Formula	Space group	System	Functional	Cell volume per atom [Å³/atom]	expt.
brannerite-type ZnV2O6	C2/m	-2% strain applied along the [001] axis	SevenNet-0+D3(BJ) (machine-learned potential)	11.1	unstrained ZnV2O6 (C2): volume 11.07 Å³/atom (diffraction)
FePt5	P4/mmm	-	r²SCAN	14.9	-
V3PbC	Cmcm	at 16 GPa	OFR2	12.8	-
CaPtGa6	P4/mmm	biaxial ε∥ = +0.5%, (001) plane	r²SCAN	18.9	-
Cd4SnO5	I4	-	SOGGA	13.4	-
Co6NiTa2Si2	P3m1	-	SevenNet-l3i5 (machine-learned potential)	12.4	-
Hf3Zr3RuBi2	P-62m	-	SevenNet-l3i5 (machine-learned potential)	22.5	-
Au2GeTe3	Imm2	-	LDA	30.1	-
Cd4GeSiO8	P2/m	-	GGA-PBEsol	11.2	-
Sc3Ru4Sb	R-3m	-	GGA-PBEsol	15.9	-
NbGe2	I4/mmm	biaxial ε∥ = -0.75%, (001) plane	HISS	15.7	-
RbCrSe2O8	P-3	-	GGA-PBEsol	15.2	-